r²SCAN+rVV10 gives MgGa₂Te₂S₂ (space group P-3m1) a calculated E_gap of 1.8 eV.
r²SCANh gives ZnGaPS (space group R3m) a calculated E_gap of 2.8 eV.
DFT-HSE06 gives CuHg₂InS₄ (space group Pmn2₁) a calculated E_gap of 0.7 eV.
DFT-HSE06 predicts that Ba₂InTaO₆ (barium indium tantalate) (space group Fm-3m) has a calculated E_gap of 5.9 eV.
DFT-r2SCAN gives ErCu2In (space group Fm-3m) (remark: 4f levels left out) a calculated E_gap of 0.0 eV.
HSE06 with spin-orbit coupling predicts that ZrSi₂O₆ (space group C2/c) has a calculated E_gap of 6.8 eV.
r²SCAN+rVV10 gives Y₄MgS₇ (space group Cm) a calculated E_gap of 1.3 eV.
DFT-r2SCAN gives Li₄TiS₄ (space group I-42m) a calculated E_gap of 2.8 eV.
r²SCAN+rVV10 predicts that CaSbO₂Cl (space group Cmcm) has a calculated E_gap of 3.8 eV.
DFT-HSE06 gives Y₃AlS₆ (space group Cmc2₁) a calculated E_gap of 3.2 eV.
DFT-HSE06 predicts that Cu₂BeGeS₄ (space group I-4) has a calculated E_gap of 2.2 eV.
DFT-HSE06 gives BiZn₂VO₆ (space group P-1) a calculated E_gap of 4.0 eV. In the lab, it shows a band gap of 2.4 eV (powder, diffuse reflectance).
DFT-HSE06 predicts that Ba2SrB18 (space group P4/mmm) has a calculated E_gap of 0.4 eV.
DFT-HSE06 predicts that SrFeSbO₆ (space group P312) has a calculated E_gap of 3.0 eV.
DFT-HSE06 gives NbAs₃O₈ (space group Pc) a calculated E_gap of 3.3 eV.
DFT-HSE06 gives Cu2Te (space group C2/m) a calculated E_gap of 0.0 eV. Experiment gives Cu2Te (phase not stated) an optical gap of 1.04 eV (approximate value, optical).
DFT-HSE06 gives Al₅As₃Se₂S (space group Pmm2) a calculated E_gap of 2.5 eV.
DFT-r2SCAN predicts that ordered CuIn₀.₅Ga₀.₅S₂ (space group I-4) has a calculated E_gap of 0.8 eV.
vdW-DF3-opt2 predicts that Rb₂Zn₂O₃ (space group P2₁/c) has a calculated E_gap of 1.4 eV.
DFT-HSE06 predicts that ordered Mg₀.₄Zn₀.₆Se₀.₂S₀.₈ (space group Cm) has a calculated E_gap of 3.4 eV.
r²SCAN+rVV10 predicts that LiAlSnSe₄ (space group I-4) has a calculated E_gap of 2.2 eV.
DFT-HSE06 gives K₄Ti₂(O₂)₂F₈·H₂O (space group C2/c) a calculated E_gap of 4.7 eV.
DFT-HSE06 predicts that As₂Te₂S (space group R-3m) has a calculated E_gap of 1.0 eV.
HSEsol predicts that chalcopyrite MgSnAs₂ (space group I-42d) has a calculated E_gap of 1.3 eV.
G0W0 with spin-orbit coupling gives BaGe₂O₅ (barium digermanate) (space group Cmce) a calculated E_gap of 4.6 eV.
DFT-HSE06 gives Zn₃Mo₂O₉ (space group P2₁/m) a calculated E_gap of 4.5 eV.
G0W0 with spin-orbit coupling gives SnTe2 (space group I-42d) a calculated E_gap of 0.6 eV.
DFT-HSE06 predicts that HfOS (hafnium oxysulfide) (space group P2₁3) has a calculated E_gap of 4.0 eV.
DD-r²SCANH with spin-orbit coupling predicts that MgCd₂Te₃ (space group Imm2) has a calculated E_gap of 2.3 eV.
DFT-r2SCAN predicts that L12 Pt₃Al has a calculated E_gap of 0.0 eV.
DFT-HSE06 gives Gd2HfO5 (space group Cmcm) a calculated E_gap of 5.4 eV.
an optimally tuned hybrid with spin-orbit coupling predicts that AgGaTe2 (space group I-42d) has a calculated E_gap of 1.1 eV. Experiment gives AgGaTe2 (I-42d) a band gap of 1.32 eV (chalcopyrite, 298 K, direct).